With PET-MAD-S 1.6 (machine-learned potential), we obtain for Na₂InScF₆ in Fm3̄m, no. 225 (remark: without LO-TO splitting) an ω_max(Γ) of 514 cm⁻¹. With CHGNet 0.3.0 (machine-learned potential), we obtain for TaGe in F-43m (remark: without LO-TO splitting) an ω_max(Γ) of 223 cm⁻¹. With PW91, we obtain for CaF2 in Fm-3m (remark: without LO-TO splitting) an ω_max(Γ) of 307 cm⁻¹. Measurements on it find a highest zone-centre phonon of 320 cm⁻¹ (fluorite, Raman spectroscopy). Calculations on Zn₂HfSnO₆ in R3, no. 146 with MACE-MPA-0 (machine-learned potential) (remark: without LO-TO splitting) yield an ω_max(Γ) of 704 cm⁻¹. Calculations on CaF2-type NiSi₂ (+2.25% [001]/[110] shear strain) with SevenNet-l3i5 (machine-learned potential) (remark: without LO-TO splitting) yield an ω_max(Γ) of 275 cm⁻¹. Calculations on ordered GeS₀.₅Se₁.₅ in C2, no. 5 with r2SCAN meta-GGA (remark: without LO-TO splitting) yield an ω_max(Γ) of 365 cm⁻¹. With MACE-MPA-0 (machine-learned potential), we obtain for SnPb₃TeSe₃ in Cm, no. 8 (remark: without LO-TO splitting) an ω_max(Γ) of 116 cm⁻¹. With MACE-MPA-0 (machine-learned potential), we obtain for HfCr₃N₄ in Pm3̄m, no. 221 (remark: not the ground state; without LO-TO splitting) an ω_max(Γ) of 513 cm⁻¹. With DFT-LDA, we obtain for ordered Mg₀.₅Cd₀.₅Se in P3m1, no. 156 (remark: without LO-TO splitting) an ω_max(Γ) of 279 cm⁻¹. With RPBE, we obtain for AgIn in P6̄m2, no. 187 (+1.5% uniaxial strain parallel to [112̄0]) (remark: without LO-TO splitting) an ω_max(Γ) of 138 cm⁻¹. With SevenNet-0 (machine-learned potential), we obtain for La₂RuCoO₆ in Fm3̄m, no. 225 (remark: without LO-TO splitting) an ω_max(Γ) of 627 cm⁻¹. With DFT (PBEsol), we obtain for dhcp Mg in P63/mmc (remark: without LO-TO splitting) an ω_max(Γ) of 254 cm⁻¹. Experimentally, Mg (hcp, P63/mmc) has a highest zone-centre phonon of 7.23 THz (290 K, Γ3+ mode, from force-constant fit to measured phonon data). With SevenNet-l3i5+D3(BJ) (machine-learned potential), we obtain for ordered Mg₀.₅Zn₀.₅SnO₃ in Pmc2₁, no. 26 (remark: without LO-TO splitting) an ω_max(Γ) of 688 cm⁻¹. Calculations on ordered Sn₀.₂₅Si₀.₇₅ in R3m, no. 160 with r2SCAN meta-GGA (remark: without LO-TO splitting) yield an ω_max(Γ) of 473 cm⁻¹. Calculations on In₃GaN₃As in P3m1, no. 156 (+1.5% [0001]/[112̄0] shear strain) with DFT (PBEsol) (remark: without LO-TO splitting) yield an ω_max(Γ) of 541 cm⁻¹. With DFT (PBE), we obtain for alpha-alane (AlH₃) (external pressure of 1.5 GPa) (remark: without LO-TO splitting) an ω_max(Γ) of 1989 cm⁻¹.